Computed values

HSE06 hybrid DFT predicts that K2TiNbO6 in P4mm has a D(E) averaged from about 0.4 eV below to about 0.4 eV above EF of 0.214 states/eV per atom, a spin polarization P close to the Fermi level of -57.84 % and a largest local magnetic moment (spin contribution) of 0.477 μ_B.

r2SCAN meta-GGA predicts that Pb3Sn2SSe4 in I4/mmm has a calculated energy gap between occupied and unoccupied states of 0.000 eV.

DFT (PBEsol) predicts that K2NaZnF6(110) in Fm-3m (11.7 Å thick) has a D(E) averaged from about 0.2 eV below to about 0.2 eV above EF of 0.804 states/eV per atom.

DFT (PBEsol) predicts that VIr8 in I4/mmm has a bulk elastic modulus of 371 GPa.

r²SCAN+D3(BJ)-ATM gives Ca2PtAu(010) in Amm2 (7.8 Å thick) a vacuum work function of 3.02 eV.

DFT (PBEsol) gives a neutral vacancy on the P sublattice (site 2 of 2) in ordered InP0.6Sb0.4 in C2 (40-atom supercell, elemental reference states) a defect formation energy of 1.76 eV.

HISS predicts that Co3Pd in P6_3/mmc has a D(E) averaged from about 0.2 eV below to about 0.2 eV above EF of 0.328 states/eV per atom and a spin polarization P close to the Fermi level of -39.46 %.

HSEsol gives Ni3Ag6In2 in C2/m a calculated band-gap energy of 0.00 eV.

r2SCAN meta-GGA gives the (110) surface of Y2ScZn in P4mm (9.7 Å film) a calculated band-gap energy of 0.00 eV.

r2SCAN meta-GGA predicts that Ga-site Cd (site 1 of 2) in ordered Sc0.2In0.4Ga0.4N in R3m (1 in every 6 substituted) (remark: doubtful: the moment doesn't fit the electron count, so bands are partly filled on this k-mesh) has a calculated largest spacing between adjacent energy levels near the Fermi level of 0.839 eV and a calculated energy gap between occupied and unoccupied states of 0.000 eV.

DFT-LDA gives a 2D slab of HfTaSe in P4/nmm (thickness of 3 layers) a vacuum work function of 4.23 eV.

SG4 predicts that neutral antisite Pd on the Au sublattice in Sc4RhPd2Au in R-3m (32 atoms per supercell) has a D(E) averaged from about 0.4 eV below to about 0.4 eV above EF of 0.665 states/eV per atom.

When UCoGe (Pnma) is measured, the band gap is 0 eV (a metal, no gap). PBEsol+SOC gives UCoGe in Pnma a calculated band-gap energy of 0.00 eV.

PBEsol+DMFT predicts that Fe5Co4Pd in P4/m has a largest long-lived d-shell local moment in the paramagnetic state of 2.535 μ_B and a highest instantaneous on-site magnetic moment of the d electrons of 2.757 μ_B.

HSE06 hybrid DFT predicts that a neutral vacancy on the O sublattice (site 2 of 3) in CrMn2SbO6 in P2_1/c (40 atoms per supercell) (remark: not the ground state) has a calculated largest spacing between adjacent energy levels near the Fermi level of 2.179 eV, a calculated energy gap between occupied and unoccupied states of 2.179 eV, a net spin magnetic moment per cell of 52 μ_B and a largest local magnetic moment (spin contribution) of 4.397 μ_B.

r2SCAN meta-GGA gives neutral H at an interstitial site in La2Sc2In2O in I4/mmm (35-atom supercell, elemental reference states) a defect formation energy of -0.80 eV.

r²SCAN+SOC gives HfTaGaC(11-20) in P-3m1 (7.9 Å thick) (remark: doubtful: it includes the strain energy of another functional's geometry) a specific surface energy of 2.54 J/m2.

vdW-DF-cx+SOC gives CsCeS2(11-20) in R-3m (4.2 Å thick) an electron affinity (EA) of 2.43 eV.

HSE06 hybrid DFT predicts that CdAlBiTe in R3m has a calculated band-gap energy of 0.54 eV.

HSE12s predicts that the (001) surface of Cu2InSn in Pmmn (14.3 Å film) has a D(E) averaged from about 0.2 eV below to about 0.2 eV above EF of 0.311 states/eV per atom.

r2SCAN meta-GGA predicts that NbPt4Pd2(110) in C2/m (10.7 Å thick) has a calculated band-gap energy of 0.00 eV.

HSE12s gives the (10-10) surface of Y2Co3Ge in P63/mmc (13.4 Å film) a D(E) averaged from about 0.2 eV below to about 0.2 eV above EF of 0.277 states/eV per atom and a spin polarization P close to the Fermi level of 22.65 %.

rev-vdW-DF2 gives Co3Ni(111) in Pm-3m (10.0 Å thick) a vacuum work function of 5.33 eV.

DFT (PBEsol) gives TiTa2WN4(11-20) in P3m1 (4.3 Å thick) a specific surface energy of 3.21 J/m2.

MS-PBEl gives a neutral vacancy on the Zr sublattice in Zr2PtPd5 in Pbam (32-atom supercell, elemental reference states) (remark: doubtful: it includes the strain energy of another functional's geometry) a defect formation energy of 4.00 eV.

PET-OMat-S (machine-learned potential) predicts that In3S in R-3m has a V/N of 26.2 Å^3/atom.

HSE06 hybrid DFT predicts that vacancy-ordered double perovskite rubidium hexachlorotitanate has a bulk elastic modulus of 11 GPa.

mBEEF predicts that a 2D slab of Hf2TaSn2Se10 in C2/m (thickness of 2 layers) (remark: doubtful: the cells may differ in a second way, such as a distortion that only some of them made, so their differences needn't come from the stated change) has a vacuum work function of 5.73 eV.

r2SCAN meta-GGA gives a neutral vacancy on the In sublattice in Zr3InC in Pm-3m (40 atoms per supercell) a mean radial displacement of the defect's first coordination shell (positive outward) of 0.021 angstrom and a maximum host-atom displacement Δr_max of 0.031 angstrom.

HSE06 hybrid DFT predicts that SrAg2Te2(100) in I4/mmm (8.4 Å thick) has a calculated band-gap energy of 1.06 eV.

HSE06 hybrid DFT gives FePt2(10-10) in P-62m (6.4 Å thick) a D(E) averaged from about 0.2 eV below to about 0.2 eV above EF of 0.391 states/eV per atom, a spin polarization P close to the Fermi level of -37.88 % and a largest local magnetic moment (spin contribution) of 3.739 μ_B.

r2SCAN meta-GGA predicts that a neutral vacancy on the Cu sublattice in CuSn2GaO4 in C2/m (32 atoms per supercell) has a mean radial displacement of the defect's first coordination shell (positive outward) of 0.160 angstrom and a maximum host-atom displacement Δr_max of 0.160 angstrom.